β-Ge3N4, under +3.6% shear between [1-100] and [11-20]; MS0 (remark: doubtful); hole effective mass (harmonic mean over directions): 5.994 m_e
ilmenite-type MgGeO3 (space group R-3), -1% uniaxial strain along [0001]; r2SCAN+rVV10; effective mass of electrons: 0.35 m_e
GaBN2 (space group P3m1, #156), -2% biaxial strain parallel to (0001); DFT-PBEsol; ε⊥ (normal to the (0001) plane): 0.635 %
Zn8S5Se2Te (space group P3m1, #156); DFT-HSE06; calculated lowest direct band-gap energy E_dir: 1.183 eV; median optical transition energy: 6.736 eV
SnSO3 (space group P2_1/m, #11); DFT-r2SCAN; effective mass of electrons: 0.73 m_e
baddeleyite-type HfO2, -0.75% biaxial strain parallel to (001); mBJ; calculated lowest direct band-gap energy E_dir: 5.773 eV [lab value: unstrained HfO2 (monoclinic, P21/c): smallest direct gap 5.61 eV (powder, 300 K, diffuse reflectance)]
intermetallic Ta2RuCo3 (space group R-3m, #166); DFT-r2SCAN; mean atomic volume: 13.1 Å³ per atom
tantalum tungsten nitride Ta2W3N5 (space group Amm2, #38), under 5 GPa; DFT-r2SCAN; calculated band gap Eg: 0.00 eV
chromium palladium telluride CrPd5Te (space group P4/mmm, #123), under 4 GPa; PBEsol+DMFT; max. long-lived d moment (PM state): 4.386 μ_B; instantaneous d-shell moment (maximum over sites): 4.466 μ_B
NiCu15 (space group P-6m2); SevenNet-0 (machine-learned potential) (remark: without LO-TO splitting); highest-frequency Γ mode without LO–TO splitting: 240 cm-1
As4SO7 (space group P-1, #2), fixed P4SO7 cell; HSE06+D3; calculated lowest direct band-gap energy E_dir: 4.324 eV
TiRuCoCu (space group Pmmm); DFT-PBEsol; mass density: 9.092 g/cm3; mean nearest-neighbour distance: 2.559 Å; a: 3.548 Å; b-axis length: 3.689 Å; c: 3.788 Å; mean distance between the ruthenium site and the 12 closest atoms: 2.599 Å
diamond cubic Si (space group Fd-3m); Tersoff (force field); Vickers hardness predicted by an empirical model: 7.803 GPa; aggregate compressional wave velocity VP: 8.462 km s⁻¹; transverse sound velocity vt of the polycrystalline aggregate: 4.712 km s⁻¹; Debye temperature from elastic wave velocities: 575.1 K [lab value: Knoop hardness 1150 kgf/mm² (cubic, 298 K), longitudinal speed of sound 8430 m/s, transverse speed of sound 5.344 km/s (cubic, 0 K), Debye temperature 645 K (cubic, single crystal)]
LaInS2 (space group R-3m), at 1.5 GPa; DFT-HSE06; effective mass of electrons: 0.95 m_e
In3Ga2AlP6 (space group Pm), +4.5% shear strain between [010] and [100]; rSCAN (remark: doubtful); effective mass of electrons: 0.13 m_e
Cd3BeS2Te2 (space group Pm), -0.75% biaxial strain in the (001) plane; DFT-HSE06; distance from Te to its farthest first-shell neighbor: 2.862 Å; ε⊥ (normal to the (001) plane): 0.540 %
Ti3GeN2 (space group P6_3/mmc, #194); DFT (LDA); DOS within ~0.4 eV of EF: 0.462 states/eV per atom
C11H15CuCl2N2O2 (space group P1, #1), under 2 GPa; r2SCAN+D3(BJ); mean atomic volume: 8.7 Å³ per atom
intermetallic ScTi5Fe4Cu2 (space group I4/mmm, #139); MACE-MPA-0 (machine-learned potential); min. optical phonon freq. at Γ (imag. as negative): 92.40 cm-1
beta-WB (space group Cmcm), +1.6% uniaxial strain along [010], other dimensions held; DFT-HSE06; calculated band gap Eg: 0.00 eV [lab value: unstrained WB (Cmcm): band gap 0 eV (a metal, no gap)]
intermetallic ScTi3Co8 (space group R3m, #160); DFT-HSE06 (remark: doubtful: a missing or small moment may come from starting with too little spin, or none); DOS within ~0.4 eV of EF: 0.826 states/eV per atom
manganese sulfide MnS (space group P4_2/mnm, #136), under 5 GPa; DFT-PBEsol; hole effective mass (harmonic mean over directions): 1.350 m_e; maximum atom-resolved spin moment: 3.292 μ_B [lab value: MnS (α, Fm-3m) at ambient pressure: ordered moment 5 μB (for Mn, low temperature, neutron diffraction)]
barium calcium lanthanum nitride Ba3CaLa2N4 (space group Pm, #6); DFT-PBEsol; calculated band gap Eg: 0.00 eV
intermetallic CoAuSn6 (space group R-3, #148); rSCAN (remark: doubtful: it includes the strain energy of another functional's geometry); E_f: 0.10 eV atom⁻¹
lithium mercury phosphide Li4HgP2 (space group R-3m, #166); MACE-MPA-0 (machine-learned potential); E_f: -0.54 eV atom⁻¹
Sc3Ga2Al2N7 (space group R3m), -1.2% uniaxial strain along [11-20]; DFT-PBEsol; hole effective mass (harmonic mean over directions): 0.604 m_e; strain energy: 1.762 meV per atom; uniaxial stress (tension positive): -4.831 GPa
Mg3Pd4Cd2 (space group P-3m1), on the lattice of Mg3Pd4In2; HSEsol; DOS within ~0.2 eV of EF: 0.286 states/eV per atom
pyrite-type GeN2; mBJ; absorption edge at α = 10 μm⁻¹: 4.707 eV; reflectance at 589 nm: 17.14 %; real part of the complex refractive index at 589 nm: 2.413; k (589 nm): 0.000; real part of the complex refractive index at 193 nm: 3.318; k (193 nm): 0.605
WTi2Si2C5 (space group R3m, #160), under 10 GPa; TM; DOS within ~0.2 eV of EF: 0.320 states/eV per atom
CH4 (space group I-43m, #217), under 1 GPa; HSE06+D3; mean nearest-neighbour distance: 1.087 Å; min. C–1NN distance: 1.087 Å; distance from C to its farthest first-shell neighbor: 1.087 Å
Y4AsN2Se (space group P2/m); DFT-HSE06; calculated band gap Eg: 0.00 eV
Zn4ScGaO7 (space group P63/mmc); MACE-MPA-0+D3(BJ) (machine-learned potential); bulk modulus: 155 GPa